DFT results

PET-OMAD-S (machine-learned potential) predicts that Ag<sub>3</sub>La (Fm-3m) has a mean atomic volume of 22.2 A^3/atom. rSCAN gives AuCu3-type LaPb<sub>3</sub> a mean atomic volume of 30.2 A^3/atom. As measured, LaPb3 (Pm-3m) has a volume of 29.52 Å³/atom (diffraction).